Computed values

rhombohedral InGa3AlN5 (space group R3m, No. 160), +1.6% equibiaxial strain in (0001), other strain components zero
functional: HSE06
theoretical lowest direct band-gap energy E_dir: 1.909 eV
elastic strain energy: 8.346 meV/atom
mean in-plane stress σ∥ (positive = tensile): 6.756 GPa

Y2Ag2Se3S (space group Cm), at 2 GPa
functional: PBEsol
V/N: 23.1 Å3/atom

monoclinic Ta3NbAsP3 (space group Cm, No. 8)
functional: HSE03
V/N: 16.0 Å3/atom

Cu2MnSiSe4 (space group I-42m)
functional: LC-ωPBE
V/N: 21.3 Å3/atom

Hg3Zn2STe4 (space group Cm)
functional: optB88-vdW
theoretical band gap: 0.00 eV

rhombohedral VMoF6 (space group R-3, No. 148), ε_[11-20] = +2.25%, uniaxial
functional: r2SCAN
lowest zone-centre optic mode frequency (negative when imaginary): 120.8 cm^-1

monoclinic Na2In2Se3Te (space group C2, No. 5)
functional: PBEsol
reciprocal of the direction-averaged inverse hole effective mass: 0.443 m0
G_VRH: 6.28 GPa
modulus of elasticity (Hill average): 17.21 GPa
ν (Hill average): 0.371
longitudinal wave velocity of the polycrystalline aggregate: 2.695 km s⁻¹

monoclinic In4NSbPAs (space group Cm, No. 8)
functional: mBEEF
V/N: 25.4 Å3/atom

CrB4 (space group Immm)
functional: PET-OMAD-S (machine-learned potential)
lowest zone-centre optic mode frequency (negative when imaginary): 436.9 cm^-1

wolframite NiWO4, biaxially strained by -1.5% in the (100) plane
functional: HSE06
remark: not the ground state
theoretical band gap: 3.58 eV
experimental value: NiWO4 (P2/c): optical gap 3.0 eV (from a Tauc plot that assumes an indirect gap, at room temperature, by optical absorption, on a platelet of compacted powder)

monoclinic Li2Au2SnPbO4 (space group C2, No. 5)
functional: r2SCAN
reciprocal of the direction-averaged inverse hole effective mass: 0.524 m0

LiZn2AlSe4 (space group I-4)
functional: LDA
electron band mass: 0.16 m0